Computed values

[DFT (r2SCAN)] GdCu4In (1 1 1) (F-43m), 3 Cu termination above Gd and, on the other side, In termination above Cu: averaged surface energy E_surf = 1.58 J m-2, mean direction-averaged surface stress (tensile positive) = 1.0 N/m
[r²SCAN+rVV10 with HSE06 band edges] SiSe2 (I-42d), phosphorus substituting for silicon (remark: further charges may be stable): number of unpaired electrons (q = +1) = 0.00, number of unpaired electrons (q = 0) = 1, number of unpaired electrons (q = -1) = 0.00, number of unpaired electrons (q = -3) = 0.00
[DFT (r2SCAN)] Ti4P3 (1 0 0) (I-43d), a half layer of Ti termination above 2 P: work function φ = 4.2 eV
[r²SCAN with HSE06 band edges] Al4SnO7 (Pmn21), N on O's site, site 4b at 0.22 0.36 0.17, in the growth that favours it most (remark: further charges may be stable): formation energy at the VBM for charge state 0 = 2.72 eV, formation energy at the VBM for charge state -1 = 4.83 eV
[DFT (r2SCAN)] stannite-type Cu2FeSnSe4: distance to the convex hull = 28 meV per atom, cohesive energy E_c = 3.59 eV per atom, ρ = 5.58 g/cm3, ΔH_f (incl. SOC) = -0.355 eV per atom [observed: density = 5.6 g/cm³ (tetragonal), formation enthalpy = -254 kJ/mol (298.15 K, calorimetry of direct synthesis from the elements)]
[r²SCAN with HSE06 band edges] gamma-Bi2WO6, oxygen vacancy, site 4a at 0.24 0.5 0.78, in the growth that favours it most (remark: further charges may be stable): formation energy at the VBM for charge state +2 = -4.03 eV, formation energy at the VBM for charge state +1 = -1.04 eV, formation energy at the VBM for charge state 0 = 1.51 eV
[r²SCAN+rVV10 with HSE06 band edges] Mg4Te3S (Pmn21), nitrogen substituting for sulfur (remark: further charges may be stable): luminescence band width at 300 K for capture of an electron by the defect with charge 0 = 0.51 eV
[r²SCAN+rVV10] CH3O3PSn (P21/c), (010) surface, ending in H over H and C: energy per unit area to cleave the crystal = 13.3 meV/Å^2, mean in-plane tensile surface stress = 0.0 N/m